According to GGA-PBEsol, VWRh6 [P4/mmm] has a B_0 of 303 GPa.

At the AM05 level, HfZr2 [P6/mmm] (biaxial ε_∥ = -1.5%, (0001) plane) (remark: without LO-TO splitting) shows a highest optical phonon frequency at Γ of 177 1/cm.

According to TM, FePtCu2 [P4mm] has a magnetic moment of 0.78 μB per atom.

At the GGA-PBEsol level, HfNb2C2 [Immm] shows a frequency of the lowest Γ-point optical mode (negative values denote imaginary frequencies) of 134.7 1/cm.

At the r2SCAN meta-GGA level, indium antimonide-I (uniaxially strained by +1.2% along [001]) shows a theoretical E_gap of 0.00 eV. As measured, unstrained InSb (F-43m) has a band gap of 0.16 eV.

At the DSH level, double perovskite Ba2LuSbO6 shows a theoretical E_gap of 6.77 eV.

According to GAM, ordered Sn0.125Ge0.75Si0.125 [R3m] has an electronic density of states near the Fermi level (within about 0.2 eV) of 0.027 states/eV per atom.

At the mBEEF level, WAlO4 [Cmmm] shows an atomic volume of 9.9 Å³/atom. When WAlO4 (C2/m) is measured, the volume is 9.78 Å³/atom (diffraction).

According to CAM-B3LYP+SOC, Cd2GeSe4 [I-42m] (biaxial ε_∥ = +0.8%, (001) plane) has a theoretical E_gap of 4.61 eV.

According to PET-OMat-S+D3(BJ) (machine-learned potential), S [P3221] (remark: doubtful: it relaxed to a cell whose proportions differ from the given one's by over 8%; without LO-TO splitting) has a highest optical phonon frequency at Γ of 493 1/cm. Measurements on S (orthorhombic (rhombic), Fddd) find a highest zone-centre phonon of 473 cm⁻¹ (polycrystal, 300 K, Raman-active Ag internal mode, Raman scattering).

At the optB88-vdW level, SrPtMg2Si [I4mm] shows an electronic density of states near the Fermi level (within about 0.2 eV) of 0.416 states/eV per atom.

According to PET-OMat-S (machine-learned potential), Y5ScSe3S3 [Cm] has an enthalpy of formation of -1.88 eV atom⁻¹.

At the HSE06 hybrid DFT level, NiNbAl2 [P4/mmm] shows an electronic density of states near the Fermi level (within about 0.2 eV) of 0.437 states/eV per atom and an average Fermi velocity of 4.970 10⁵ m/s.

At the HSE06 hybrid DFT level, Sc2RuNi [P4/mmm] (external pressure of 5 GPa) shows an atomic volume of 15.5 Å³/atom.

At the PET-OMat-S (machine-learned potential) level, MgCdSn2P2As2 [P1] shows a frequency of the lowest Γ-point optical mode (negative values denote imaginary frequencies) of 57.45 1/cm.

At the DFT-LDA level, GaBNSb [P3m1] (biaxial ε_∥ = +2.4%, (0001) plane) shows an electronic density of states near the Fermi level (within about 0.2 eV) of 0.134 states/eV per atom, a total energy per atom referenced to zero strain of 14.64 meV atom⁻¹ and a half-trace of the in-plane stress tensor (compression negative) of 6.472 GPa.